Computed values

Task: estimate the SCAN result for magnesiochromite (magnesium chromite).
Answer: volume per atom 10.3 Å³/atom
When it is measured, the volume is 10.32 Å³/atom (293 K, diffraction).

Q: What does PET-MAD (a learned potential that was trained on r2SCAN), at its own relaxed structure and not DFT's give for B2 HfRu in Pm-3m?
A: The volume per atom is 17.0 Å³/atom.
In experiments on HfRu (Pm-3m), the volume is 16.77 Å³/atom (diffraction).

Q: What does r2SCANh give for cubic GaNb4S8 in #216?
A: The volume per atom is 19.3 Å³/atom.
In experiments on it, the volume is 19.15 Å³/atom (50 K, diffraction).

Q: What does revPBE give for Gd2CuO4 in I4/mmm?
A: The volume per atom is 13.4 Å³/atom.
Experiment gives it a volume of 12.75 Å³/atom (diffraction).

Task: estimate the PBE0 result for cubic ytterbium in #225.
Answer: volume per atom 41.8 Å³/atom
In the lab, Yb (P63/mmc) shows a volume of 41.63 Å³/atom (diffraction).

Q: What does PBE+D3 give for trigonal Bi2CaMg2 in #164?
A: The volume per atom is 29.1 Å³/atom.
In experiments on it, the volume is 29.57 Å³/atom (173 K, diffraction).

Task: estimate the DFT-LDA result for kotoite-type trinickel diborate.
Answer: volume per atom 8.5 Å³/atom
As measured, Ni3(BO3)2 (Pnnm) has a volume of 9.07 Å³/atom (diffraction).

Q: What does GGA-PBEsol give for Pb in Fm-3m?
A: The volume per atom is 30.1 Å³/atom.
Measurements on Pb (Fm-3m) find a volume of 30.32 Å³/atom (diffraction).

Task: estimate the RPBE result for Tl2Te3 in Cc (remark: it relaxed far from the starting structure).
Answer: volume per atom 41.9 Å³/atom
Measurements on it find a volume of 32.91 Å³/atom (diffraction).

Q: What does HSE give for hexagonal O6RbScSe2 in #186?
A: The volume per atom is 17.3 Å³/atom.
When it is measured, the volume is 16.57 Å³/atom (298 K, diffraction).

Task: estimate the r2SCAN-L result for orthorhombic BiCu3S3 in #19.
Answer: volume per atom 19.4 Å³/atom
When BiCu3S3 (P212121) is measured, the volume is 19.26 Å³/atom (diffraction).

Task: estimate the vdW-DF2 result for A15 triniobium germanide in #223.
Answer: volume per atom 18.4 Å³/atom
In experiments on it, the volume is 17.25 Å³/atom (diffraction).

Task: estimate the HSE result for monoclinic BaGa2O8Si2 in #15.
Answer: volume per atom 14.9 Å³/atom
As measured, it has a volume of 14.66 Å³/atom (diffraction).

Task: estimate the vdW-DF3-opt2 result for tetragonal anhydrous lithium hydroxide in #129.
Answer: volume per atom 8.8 Å³/atom
As measured, LiOH (P4/nmm) has a volume of 9.08 Å³/atom (diffraction).

Q: What does HSE give for monoclinic Na2O12Se4Zn3 in #15?
A: The volume per atom is 14.8 Å³/atom.
Experiment gives it a volume of 14.16 Å³/atom (293 K, diffraction).

Q: What does optB86b-vdW give for chalcocyanite (copper sulphate)?
A: The volume per atom is 11.4 Å³/atom.
Measurements on it find a volume of 11.30 Å³/atom (diffraction).